Simulation summary

amorphous SiO2 with 4.1 OH per nm², tetrakis(dimethylamido)hafnium adsorbed on a full inhibitor layer of methanesulfonic acid (bound by MeSO3H + OH* → CH3SO3* + H2O; 3.4 per nm²), 1.45 nm² cell by transition-state theory on HSE06-D3(BJ)//r²SCAN+rVV10 (remark: not checked against measurements; one patch of a glass that a learned potential made; the adsorbed precursor has a lower state, perhaps behind a barrier; the slab has a lower form; with estimated vibrations) → 150 °C rate constant for desorption as the intact molecule, as log10(k/s⁻¹) 12.8
surface reaction Al(CH3)I2* → Al(CH3)I* + I* on the Al-terminated γ-TiAl(110) surface by RPBE//rev-vdW-DF2 → activation barrier relative to the adsorbed reactant 0.03 eV, saddle-point energy with respect to the gaseous reactant -0.98 eV
gas-phase reaction Co(EtCp)2 + H2 → Co(EtCp)H + EtCpH by transition-state theory on ωB97M(2)//PBE0-D3(BJ) (remark: not checked against measurements; the saddle lies below the separated products; the functionals disagree widely; far from the other functionals; a ground state's spin is unsure; the products need a change of spin; oxidative addition wasn't searched) → log10 of the rate per molecule in s⁻¹ at a co-reactant partial pressure of 100 Pa and 200 °C -20.8, log10 of the rate per molecule in s⁻¹ at a co-reactant partial pressure of 100 Pa and 300 °C -15.1, log10 of the rate per molecule in s⁻¹ at a co-reactant partial pressure of 100 Pa and 400 °C -11.2
gaseous TaCl4(NH3), name: amminetetrachlorotantalum by ωB97M-V//ωB97X-D3(BJ) (remark: not checked against measurements) → adiabatic EA 1.64 eV
monoclinic ZrO2 (P21/c), Sn on Zr's site, charge +1, spin 1/2, about C1 symmetry, nucleus: O with 1 Sn at 2.03 Å and 2 Zr at 2.06 to 2.17 Å, 2.75 Å from the atom with the most spin by hybrid DFT (HSE06) → a_iso(¹⁷O) -2.31 MHz, oxygen-17 anisotropic hyperfine constant b, defined by A∥ = a + 2b -3.66 MHz, ¹⁷O quadrupolar coupling constant CQ -3.22 MHz, EFG asymmetry (Vxx − Vyy)/Vzz 0.23, spin density integrated over the atom's Voronoi cell 0.017 electrons, spin-up minus spin-down p occupation in the atom's PAW sphere 0.016 electrons
clean germanium (001) surface with a 2×1 reconstruction, reaction B (adatom) + Ge (top layer) → B (top layer) + Ge (adatom) (incorporation of an adatom), periodic surface cell, 2.56 nm² by rev-vdW-DF2//r²SCAN+rVV10 (remark: not checked against measurements; includes a rearrangement of the surface) → ΔE_inc (negative if favourable) -0.97 eV
Si0.5Ge0.5(100), with OH on each dimer's Si and H on its Ge, on alternate sides of the row, band of the Ge-H stretch of GeH bonded to Ge and two Si (mixed with the Ge-H stretch of GeH bonded to two Ge and Si; 2 modes per cell), supercell cross-section 1.2 nm² by rev-vdW-DF2 (remark: not checked against measurements; one random arrangement of the alloy) → absolute IR intensity A per cell (E-field perpendicular to the surface) 44 km/mol
gaseous P(OH)2 by PBE0-D3(BJ) → shortest P-O bond in the coordination sphere of the central atom 1.624 angstrom, longest phosphorus-oxygen distance from centre to ligand 1.652 angstrom, q(P) of the central atom, IAO 0.78 e, Bader charge of the central P atom 1.50 e
cubic Mo (Im-3m, cubic), interstitial helium atom at the 1/2⟨111⟩ edge dislocation, Burgers vector b = 1/2⟨111⟩, ξ = ⟨112⟩, glide on (110), linear defect density of 1 per 7.7 Å by DFT (PBEsol) (remark: the same calculation in r2SCAN missed its lab check in other metals) → binding energy to the dislocation (positive = attractive) 2.18 eV
amorphous Si3N4 with 4.3 NH2 and 4.3 NH per nm², HfI4 adsorbed on a full inhibitor layer of acetylacetone (enol) (bound by Hacac + NH2* → C5H7O2* + NH3; 3.4 per nm²), 1.16 nm² cell by transition-state theory on rev-vdW-DF2//r²SCAN+rVV10 (remark: not checked against measurements; one patch of a glass that a learned potential made; the slab has a lower form; with estimated vibrations) → Arrhenius parameter Ea of molecular desorption at 250 °C 1.29 eV, 150 °C rate constant for desorption as the intact molecule, as log10(k/s⁻¹) 4.4, 250 °C rate constant for desorption as the intact molecule, as log10(k/s⁻¹) 7.3, 350 °C rate constant for desorption as the intact molecule, as log10(k/s⁻¹) 9.3
orthorhombic LaZn4 (Cmcm, orthorhombic), lattice parameters ordered b > a > c by DFT (r2SCAN) → lattice parameter along the a axis 6.282 angstrom, b lattice parameter 10.215 angstrom, c-axis lattice parameter 6.030 angstrom; vs experiment: a = 6.34, b = 10.312, c = 6.122 Å (296 K, diffraction, on the paper's own axes)
bare AlN(10-10), etch step *NH2 + *NH → *N + NH3(g) (NH3 forming from NH2 and a neighbouring NH; once the site has reacted with 3 HF), 0.93 nm² cell by rev-vdW-DF2//r²SCAN+rVV10 (remark: not checked against measurements; the initial surface may have a lower form) → activation energy barrier 2.92 eV, reverse activation barrier relative to the adsorbed products 0.29 eV
the aqueous cleavage of the Si-Ge bond of SiF3-GeH3 (a cluster model of SiGe) by OH⁻, 3 further explicit waters, etchant at 1 mol/L, associative path by ωB97M-V/SMD//B3LYP-D4 (remark: this method missed its lab check; no saddle was found, so a constrained structure stands in for it) → electronic energy of the first saddle point (Si–O bond formation) measured from the separated reactants -19.6 kJ/mol, electronic energy of the fourth transition state relative to the separated reactants (Si-O forms) -91.0 kJ/mol
gas-phase reaction MoBr2 → MoBr + Br by ωB97M(2)//PBE0-D3(BJ) → enthalpy of bond dissociation at 298 K 326.8 kJ/mol
CFCl⁻ formation by electron attachment to gas-phase CFCl2 with loss of a neutral chlorine atom by CCSD(T)//ωB97X-D3(BJ) (remark: not checked against measurements) → thermodynamic threshold energy at 0 K 1.43 eV
gas-phase dissociative ionization e⁻ + In(vinyl)2 → In(vinyl)⁺ + C2H3 + 2 e⁻ by r²SCAN-D4//ωB97X-D3(BJ) (remark: not checked against measurements) → thermodynamic threshold energy at 0 K 8.71 eV
a-InGaZnO4 cooled at a rate of 270 × 10¹² K/s, Zn atom (bonded to 4 O at 1.95 to 1.98 Å), quenched sample no. 6, free of defects by LAK on r²SCAN geometries (remark: such values missed their lab check; a learned potential made the glass) → C_Q(⁶⁷Zn) 8.2 MHz
the second transition state in the aqueous cleavage of the Si-O bond of SiF3-OSi(OH)2F (a cluster model of SiO2) by H3PO4, 3 further explicit waters, etchant at 1 mol/L, associative path; at this point: Si-O forms by ωB97M-V/SMD//B3LYP-D4 → Si(central)–O(leaving) Wiberg index 0.61, IAO-derived charge of the silicon center 2.02 e, leaving-oxygen IAO charge -1.03 e, Wiberg bond index of the forming Si–O bond 0.06
OH-terminated amorphous Al2O3 (7.2 OH nm⁻²), C atom (bonded to 3 H and Si; C-Si 1.84 Å) of intact adsorbed SiMe2(NMe2)2, adsorbed at an areal density of 0.90/nm² by r²SCAN+rVV10 (remark: one small patch, and a learned potential made the glass; the surface is metastable, as it has a lower form) → interatomic distance between bonded C and H atoms 1.09 angstrom, z − z(top heavy atom of the adsorbate-free surface) 0.2 angstrom
rhombohedral MoS2, point defect Ge_{Mo} by r²SCAN+rVV10 with HSE06 band edges → q_max (stable charge states) 0.00 e, q_min (lowest stable charge state) -2 e
amorphous oxide with a metal composition of In:Ga:Zn = 1:2:1, O atom (neighbours Ga at 1.90 Å (which has 4 O), Ga at 1.90 Å (4 O), Ga at 1.92 Å (3 O); 2.55 Å from the defect) at an O vacancy (charge +1; the missing O was bonded to 1 In, 1 Ga and 1 Zn; nearest metals Ga at 1.9 Å, Zn at 2.3 Å, In at 2.5 Å, Ga at 3.2 Å and Zn at 3.2 Å) by HSE06 on r²SCAN geometries (remark: a learned potential made the glass; this form is never the stable one in HSE06) → Ns↑ − Ns↓ in the atom's PAW sphere 0.012 electrons, on-site p spin magnetisation within the PAW radius 0.046 electrons
a 4-layer stack of WSe2 in AbA BcB CbC BaB stacking, sites lettered from the bottom, anions in capitals by DFT-LDA (remark: not checked against measurements) → lattice const. (fixed to the 1L value) 3.252 angstrom, change in electrostatic potential from the bottom vacuum to the top vacuum -132.4 mV, out-of-plane polarization P_2D (positive upward) -1.172 pC/m
Y-doped InGaZnO4 (R3m, 6.25% of Ga sites, 7.7×10²⁰ cm⁻³), ordered uncharged dopants in a crystal with separate gallium and zinc layers, r2SCAN-optimized lattice of the undoped material, spin-orbit effects ignored by DFT (r2SCAN) (remark: not checked against measurements) → ΔEV on doping (host-core aligned) 0.010 eV, unfolded weight at the valence band edge Ev 98 %, Y-projected weight of the valence-band edge 0.1 %, conduction-band shift ΔEc relative to the undoped crystal, aligned at the host cores 0.081 eV, remaining spectral weight at the bottom of the conduction band 96 %, projection of the CBM state onto Y 0.7 %
C (Fd-3m), Cu on C's site, with the pure elements as reservoirs by r²SCAN with HSE06 band edges (remark: not converged with the cell's size; not checked against measurements) → formation energy ΔEf with the Fermi level at the center of the bandgap 9.15 eV, defect charge state q (EF at midgap) 0.00 e